Fr2ScInCl6 (francium scandium indium chloride) in Fm-3m, (110) surface plane, 15.4 Å film
functional: HSEsol
calculated band gap Eg: 4.01 eV

BaNiGa2 intermetallic in Cmcm, substitutional Ag on the Ni site (Ag_Ni), 1 in 8
functional: r²SCAN
cell parameter a: 4.119 angstrom
lattice parameter b: 12.15 angstrom
lattice parameter c: 7.150 angstrom
⟨dNN⟩ (dopant site, 6-fold coordination): 2.642 angstrom
ΔV/V (per-atom volumes): 1.993 %

Pt4Si (platinum silicide) in P4/nmm, (100) surface plane, 3.9 Å film
functional: HSEsol
remark: doubtful: it includes the strain energy of another functional's geometry
surface energy per unit area: 2.05 J/m2

MgZn2F6 (magnesium zinc fluoride) in P-31m, (10-10) surface plane, 13.3 Å film
functional: HSE06
calculated minimum direct energy gap: 6.928 eV

IrNi intermetallic in I41/amd, (001) surface plane, 5.6 Å film
functional: GGA-PBEsol
vacuum work function: 5.44 eV

Pt2PdZn4 intermetallic in I4/mmm, substitutional Ag on the Zn site (Ag_Zn), 1 in 16
functional: optPBE-vdW
remark: doubtful: it includes the strain energy of another functional's geometry
substitution energy E_sub: 0.69 eV

Y5Ir2Ga intermetallic in Fmmm
functional: HISS
average DOS within approximately ±0.4 eV of the Fermi level: 0.739 states/eV per atom

CaZnPH in R-3m
functional: PET-OMAD-S (machine-learned potential)
VRH shear modulus G: 49.02 GPa
polycrystalline Young's modulus (Hill): 116.8 GPa
elastic tensor component C11: 142.2 GPa
elastic tensor component C12: 39.14 GPa
elastic tensor component C13: 24.49 GPa
elastic tensor component C33: 112.2 GPa

ZrTiAs2Te2 in Imm2, (100) surface, 3.6 Å film
functional: HSE06
E_vac − E_VBM: 4.71 eV

Rh3Co7 intermetallic in Amm2, (110) surface plane, 5.8 Å film
functional: GGA-PBEsol
average nearest-neighbor distance: 2.395 angstrom
vertical distance between the film's topmost and bottommost nuclei: 5.251 angstrom
closest atom–atom distance: 2.260 angstrom

pyrite platinum pernitride
functional: GGA-PBEsol
mean atomic volume: 9.2 Å^3/atom

YHfN2 (yttrium hafnium nitride) in R-3m
functional: SevenNet-0 (machine-learned potential)
bulk elastic modulus: 173 GPa

Ca2Pd3Sb2 (calcium palladium antimonide) in C2/m
functional: optB88-vdW
average DOS within approximately ±0.2 eV of the Fermi level: 0.421 states/eV per atom

HfZr2O (hafnium zirconium oxide) in C2
functional: BLYP
remark: doubtful: it includes the strain energy of another functional's geometry
ΔE_mix vs. P6322 Zr3O and P6322 Hf3O: 4.159 meV per atom

BaMgGe (barium magnesium germanide) in Cmcm
functional: r²SCAN
mean atomic volume: 30.9 Å^3/atom
expt.: BaMgGe (P4/nmm): volume = 28.42 Å³/atom (diffraction)

S4Se2Sn2Ta in P1, neutral Sn vacancy defect (Vac_Sn) (next to 3 S and 3 Se), 36-atom cell
functional: r2SCAN+D3(BJ)
average DOS within approximately ±0.4 eV of the Fermi level: 0.122 states/eV per atom